Computed values

rhombohedral ordered Sc0.5In0.5N (space group R-3m, no. 166) / DSH / calculated band gap 3.21 eV
hexagonal YCuAs (space group P6_3/mmc, no. 194) / r2SCAN+rVV10 / calculated band gap 0.00 eV
MgTe (space group Fm-3m) / B1WC / calculated band gap 1.19 eV; vs experiment: MgTe (F-43m): band gap = 3.67 eV (2 K)
ZrPdGeSi (space group Pmn21), on the lattice of ZrNiGeSi / AM05 / calculated band gap 0.00 eV
tetragonal VTa2Mo (space group P4/mmm, no. 123) / HSE / calculated band gap 0.00 eV
Y2HfP3 (space group I4/mmm) / GGA-PBEsol / calculated band gap 0.00 eV
half-Heusler ScPdSb, ε_biax = +0.5% in the (001) plane / HSE12 / calculated band gap 0.53 eV; vs experiment: unstrained ScPdSb (F-43m): band gap = 0.23 eV
LiNiAl2 (space group Fm-3m), on the lattice of LiPtAl2 / r²SCAN / calculated band gap 0.00 eV